Al2ZnO4 spinel (No. 227); HSE06; cell parameter a: 8.081 Å; vs experimental value: a = 8.08 Å (spinel)
BaZnF4 (Cmc21); rVV10; elastic tensor component C33: 77.6 GPa; elastic tensor component C44: 17.9 GPa; elastic tensor component C66: 27.6 GPa
PtGd (No. 62); B3LYP; spin contribution to the Gd magnetic moment: 7.04 μ_B
hexagonal perovskite Ta4Ba5O15; BEEF-vdW; volume: 14.9 Å³/atom; vs experimental value: volume 14.29 Å³/atom (298 K, diffraction)